First-principles data

| formula | symmetry | theory | energy of formation [eV per atom] | lab value |
|---|---|---|---|---|
| lithium thiophosphate (Li₃PS₄) | I4̄2m | r²SCAN | -1.1 | - |
| B2 IrAl | Pm3̄m | r²SCAN | -1.0 | formation enthalpy = -185.5 kJ/mol, or -0.9613 eV/atom (powder, direct synthesis calorimetry) |